spinel Mg2GeO4 by r2SCAN → heat of formation -2.57 eV atom⁻¹
MgSeO3 (space group Pnma, #62) by r2SCAN+rVV10 → cell volume per atom 11.2 Å^3/atom
As4Se4 (space group P21/c, #14) by HSE06+D3 → cell volume per atom 24.4 Å^3/atom [measured: volume 26.63 Å³/atom (diffraction)]
InNi2Ge (space group P21/m, #11) by r2SCAN+rVV10 → B0 130 GPa
Cd3CaO4(010) surface (space group Cmmm, #65) by r2SCAN → specific surface energy 0.78 J m-2
η-carbide Mn3Mo3C by r2SCAN → B0 182 GPa
rock-salt CaTe (space group Fm-3m) by diffusion Monte Carlo on cohesion (with LDA's fixed nodes, against r2SCAN+rVV10) → change in cohesive energy on going from DFT to diffusion QMC -0.23 eV atom⁻¹
InBi3Se6 (space group R3m, #160) by r2SCAN+rVV10 → G 16 GPa, E-modulus 41 GPa